Computed values

Compound, Space group, System, Functional, Remark, Result, experiment
K2Sb2STe2Se, "P1, #1", -, PET-OMat-S (machine-learned potential), -, E_f -0.61 eV per atom, -
Pd3Ni3AgAu2In6, R3, -, DFT-HSE06, -, E_f -0.34 eV per atom, -
Sr2CaP4, "Fdd2, #43", -, DFT-r2SCAN, -, volume per atom 25.0 Å3/atom, -
La4Pd4ZnSn3, Pm, -, DFT-PBEsol, -, longitudinal wave speed cL in a polycrystal 3.745 km s⁻¹; isotropic aggregate VS 1.730 km s⁻¹; Debye temperature ΘD from the average sound velocity 204.2 K, -
In2Ga3AsSb4, Imm2, "(100) surface, 6.6 Å film", DFT-HSE06, -, ionization potential (IP) 4.86 eV, -
Zr2TiTe6, -, "neutral titanium-on-zirconium antisite defect (Ti_Zr) in a sheet, 27 atoms per supercell", HSE03, -, work function Φ 4.95 eV, -
Y5SnTe4, I4/m, "neutral Y vacancy (next to 2 Sn and 4 Te), 30-atom cell", DFT-PBEsol, -, mean density of states in a window of roughly ±0.4 eV centred on EF 0.387 states/eV per atom, -
Sc10Sn3Sb3, "P31m, #157", "indium-for-antimony substitution (In_Sb), 1 in every 9 substituted", DFT (LDA), doubtful: it includes the strain energy of another functional's geometry, substitution energy 1.34 eV, -
Ba4ZnHgAsP3, "P1, #1", -, N12, -, calculated band gap 0.48 eV, -
HZn2BO4, "P21, #4", "neutral vacancy on the boron sublattice (V_B), 32 atoms per supercell", DD-r2SCANH, doubtful, calculated largest eigenvalue gap in the neighborhood of the Fermi level 5.607 eV, "undoped HZn2BO4 (P21): band gap 5.33 eV (powder, 295 K, diffuse reflectance)"
AISe, "R-3m, #166", "bismuth-for-selenium substitution (Bi_Se), Bi doping level: 3.85%", BEEF-vdW, -, mean density of states in a window of roughly ±0.4 eV centred on EF 0.312 states/eV per atom, -
AgZnCdTlS4, "I-4, #82", -, DFT-PBEsol, -, E_f -0.42 eV per atom, -
Ni3Au2CuSn6, "P-31m, #162", "(10-10) facet, t_film = 18.3 Å", DFT-HSE06, -, calculated band gap 0.00 eV, -
FeCoPtNi, "R3m, #160", -, DFT-PBEsol, without LO-TO splitting, highest Γ-point phonon frequency 275 cm^-1, -
TiTa5, "P21/m, #11", "(0 0 1) facet, t_film = 16.0 Å", DFT-r2SCAN, -, work function Φ 3.88 eV, -
Ta2MoAlN2, P21/m, "Ti substituting for Ta (site 1 of 2), 1 in 8", DFT-HSE06, -, mean density of states in a window of roughly ±0.4 eV centred on EF 0.244 states/eV per atom, -